AlAuS₂ [Pccm, #49]
functional: PET-OMat-S+D3(BJ) (machine-learned potential)
B0: 28 GPa

Ga₂NAs [R3m, #160]
functional: DFT-r2SCAN
density: 5.651 g/cm^3
average nearest-neighbor distance: 2.095 angstrom
cell length a: 3.597 angstrom
c-axis length: 17.96 angstrom
mean distance d_avg of the 4 nearest atoms from the N site: 2.096 angstrom

Ta₂Ti₂N₃ [I4/mmm, #139]
functional: DFT-HSE06
calculated bandgap: 0.00 eV

In₂BP₃ [I4̄m2, #119], [001] axis strained uniaxially by -1.5%
functional: DFT-PBEsol
atomic volume: 20.0 Å³/atom

HfRuRhAl [F-43m]
functional: DFT (LDA)
softest optical mode frequency at q = 0 (negative if unstable): 184.9 cm^-1

FeIr3 [P4/mmm], +2.25% biaxial strain in the (001) plane, other dimensions held
functional: DFT (LDA)
DOS within ~0.4 eV of EF: 1.188 states/eV per atom
largest atomic spin magnetic moment: 2.150 μ_B

In2Ga4As3Sb3 [P3m1]
functional: PET-OMat-S (machine-learned potential)
formation energy from the elements: -0.20 eV per atom

Ga₄PAs₂Sb [I4̄, #82], [110] axis strained uniaxially by -1%
functional: SevenNet-0 (machine-learned potential)
softest optical mode frequency at q = 0 (negative if unstable): 74.46 cm^-1

ZnAu₂Cu [P4/mmm, #123]
functional: WC
remark: doubtful: it relaxed to a cell whose proportions differ from the given one's by over 8%
formation energy from the elements: -0.18 eV per atom

thortveitite (Sc₂Si₂O₇)
functional: EV93
calculated direct gap Eg,dir: 4.715 eV

Pt₃Ag₃Y₂P₂ [Fmm2, #42]
functional: DFT-r2SCAN
DOS within ~0.4 eV of EF: 0.370 states/eV per atom
highest Γ-point phonon frequency of the simulation cell: 362.9 cm^-1
formation energy referenced to the P4mm phases of YPt₃P and YAg₃P: 96.47 meV/atom

Al₂SrAs₂ [P6₃/mmc, #194]
functional: DFT-PBEsol
softest optical mode frequency at q = 0 (negative if unstable): 43.66 cm^-1

InAuNiPd [Pmmm, #47], -3% biaxial strain parallel to (001)
functional: rev-vdW-DF2
DOS within ~0.2 eV of EF: 0.292 states/eV per atom
E_strain: 20.80 meV/atom
direction-averaged in-plane stress σip (positive for tension): -7.475 GPa

Sb4Te4SeS [P2/m]
functional: MACE-MPA-0+D3(BJ) (machine-learned potential)
remark: without LO-TO splitting
ω_max(Γ): 193 cm^-1

WV₆Si [Pm3̄, #200]
functional: DFT-r2SCAN
remark: doubtful
intrinsic resistivity at 300 K: 99.1 uOhm cm

Nb3Mo2Rh [P4/mmm]
functional: PET-OMAD-S (machine-learned potential)
softest optical mode frequency at q = 0 (negative if unstable): 80.43 cm^-1

Sc₂N [P6₃mc, #186], +2.4% biaxial strain parallel to (112̄0)
functional: PET-MAD-S 1.6 (machine-learned potential)
E_strain: 12.11 meV/atom
direction-averaged in-plane stress σip (positive for tension): 4.961 GPa

Ni₂Si [Pmmn, #59]
functional: DFT-PBEsol
atomic volume: 10.7 Å³/atom
experimental value: Ni2Si (P63/mmc): volume = 10.22 Å³/atom (diffraction)

SnCdCa₂N [P4/mmm, #123]
functional: TM
DOS within ~0.2 eV of EF: 0.543 states/eV per atom

ScAgZnAl [F-43m]
functional: DFT-r2SCAN
intrinsic resistivity at 300 K: 12.2 uOhm cm

Si6CSn4Ge [P1]
functional: DFT-r2SCAN
atomic volume: 22.5 Å³/atom

Al₂In₆O [Fm3̄m, #225]
functional: DFT-HSE06
formation energy from the elements: 0.01 eV per atom

NbMo [Fd-3m], on the lattice of VMo
functional: DFT-PBEsol
calculated bandgap: 0.00 eV

ilmenite-type SnZnO₃, +1.5% biaxial strain parallel to (0001)
functional: DFT-HSE06
calculated direct gap Eg,dir: 3.292 eV
experimental value: unstrained SnZnO3 (R-3): optical gap = 3.7 eV (at an unstated temperature, by optical absorption)

MgRhRuTi [F4̄3m, #216], with the lattice vectors of TiRuRhIn
functional: DFT-PBEsol
calculated bandgap: 0.00 eV

Li₃PO₄ [P4̄3m, #215]
functional: SCAN+rVV10
calculated direct gap Eg,dir: 6.273 eV
experimental value: Li3PO4 (Pnma): optical gap = 8.37 eV (single crystal, 78 K, optical absorption edge at K = 100 cm-1)

Sr2MnSeO6 [I4/m]
functional: DFT-r2SCAN
remark: not the ground state
atomic volume: 11.8 Å³/atom

AlAg₂BSe₄ [I4̄, #82]
functional: TASK
conduction-band effective mass: 0.19 m_e

Ag₂CuCa₃ [P4/mmm, #123]
functional: DFT-r2SCAN
c-axis resistivity–mean free path product: 9.752 10⁻¹⁶ Ω m²

ZnRhMg [P6̄2m, #189]
functional: TM
remark: doubtful: it includes the strain energy of another functional's geometry
formation energy from the elements: -0.25 eV per atom

GeSi7 [I-42m], +1% biaxial strain in the (001) plane
functional: DFT-r2SCAN
(001) out-of-plane strain: -0.727 %

Li₄NI [R3̄m, #166]
functional: DFT-PBEsol
ε(0): 11.9